Computed values

Task: estimate the PET-MAD-S 1.6 (machine-learned potential) result for NaTh (Cmmm) (remark: doubtful: the cell and its end members may not have kept one structure).
Answer: ΔE_mix vs. Fm-3m Th and Fm-3m Na 281.5 meV atom⁻¹

Q: What does PBE give for P substituting for Ge in wurtzite GeC (P63mc) (1 in 24)?
A: The a is 3.242 angstrom, the lattice constant c is 5.332 angstrom, the ⟨d⟩ from the doped site to its 4 NNs is 1.849 angstrom and the change in average atomic volume is -0.630 %.

Q: What does PBEsol give for the (111) facet of L12 NiAu3 (Pm-3m) (6.8 Å slab)?
A: The surface energy γ is 1.16 J m⁻².

Q: What does r2SCAN give for NaHg (Cmcm)?
A: The electronic DOS in a window of about ±0.4 eV centered on the Fermi energy is 0.370 states/eV per atom.

Task: estimate the PBE result for the (100) facet of LiFeAs (P4/nmm) (5.7 Å slab).
Answer: work function 4.01 eV

Task: estimate the PBE result for the Cr_Fe defect in BaFe2Al9 (P6/mmm) (substituted fraction x = 1/4).
Answer: substitution energy 1.52 eV

Task: estimate the PBEsol result for the (110) facet of L10 NiFe (5.2 Å slab).
Answer: work function 4.76 eV

Q: What does HSE06 give for the (0001) facet of β-Ge3N4 (4.7 Å slab)?
A: The calculated band gap is 1.31 eV.

Task: estimate the r2SCAN result for the Ta_Cr defect in CrSi2 (I4/mmm) (substituted fraction x = 1/9) (remark: doubtful: it includes the strain energy of another functional's geometry).
Answer: substitution energy 0.68 eV

Task: estimate the PBEsol+D3 result for wurtzite ZnO (P63mc).
Answer: calculated largest eigenvalue gap in the neighborhood of the Fermi level 0.960 eV and calculated energy gap between occupied and unoccupied states 0.960 eV
In the lab, it shows a band gap of 3.37 eV (300 K).

Task: estimate the PBE result for the Bi_Se defect (site 1 of 2) in SnPtS2Se2 (P3m1) (substituted fraction x = 1/8) (remark: doubtful: it includes the strain energy of another functional's geometry).
Answer: substitution energy 1.01 eV

Q: What does r2SCAN give for a neutral Mn vacancy in CdMnSe2 (Cm) (32-atom cell)?
A: The average displacement of first-nearest-neighbor atoms away from the defect site is 0.045 angstrom and the largest displacement magnitude among host-lattice atoms is 0.238 angstrom.

Task: estimate the r²SCAN+D3(BJ) result for the (11-20) facet of rhombohedral Al4C3 (R-3m) (5.0 Å slab).
Answer: calculated band gap 0.47 eV
In the lab, bulk Al4C3 (R-3m) shows a band gap of 3.0 eV (approximate value).

Task: estimate the PBEsol result for ScInGa2O6 (Cm) (remark: doubtful).
Answer: hole effective mass m_h* harmonically averaged over directions 1.200 m₀

Task: estimate the HSE06@PBE result for a neutral Te vacancy (site 1 of 4) in a sheet of BiSb3Se2Te4 (20-atom cell).
Answer: VBM depth below vacuum 4.76 eV

Q: What does PBE give for the (010) facet of ordered Hf0.75Ti0.25O2 (Immm) (10.1 Å slab)?
A: The VBM depth below vacuum is 7.17 eV.

Task: estimate the HSEsol result for the (11-20) facet of ordered Mg0.25Zn0.75O (R3m) (6.4 Å slab).
Answer: calculated direct band gap 3.282 eV
Measurements on Mg0.25Zn0.75O (alloy, P63mc) find a band gap of 3.83 eV (film, optical absorption).

Q: What does PBEsol give for the (110) surface of TiTaRu2 (P4/mmm) (4.3 Å film)?
A: The surface energy γ is 2.46 J m⁻².

Q: What does SevenNet-l3i5+D3(BJ) (machine-learned potential) give for the neutral V_O defect (site 1 of 4) in Mg2CdZnO4 (Pmm2) (32-atom supercell, referenced to the pure elements)?
A: The formation enthalpy is 4.67 eV.

Q: What does PBE+D3(BJ) give for the neutral V_P defect in AlB2N2P (Cm) (36-atom supercell, referenced to the pure elements)?
A: The formation enthalpy is 3.08 eV.

Q: What does PBEsol give for the (100) facet of AlB2N3 (I-4m2) (6.8 Å slab)?
A: The surface energy γ is 2.30 J m⁻².

Task: estimate the MACE-MPA-0 (machine-learned potential) result for a neutral In-on-Al antisite (site 1 of 3) in InGa2Al3N6 (P3m1) (36-atom cell, from the pure elements).
Answer: formation enthalpy 3.07 eV

Q: What does LDA give for Sn3SSe5 (Cm)?
A: The calculated direct band gap is 0.574 eV.
Experiment gives Sn3SSe5 (alloy, P-3m1) an optical gap of 1.41 eV (300 K, piezoreflectance).

Q: What does PBEsol give for the (010) facet of ordered Ta0.75Nb0.25C (C2/m) (4.7 Å slab)?
A: The surface energy γ is 3.72 J m⁻².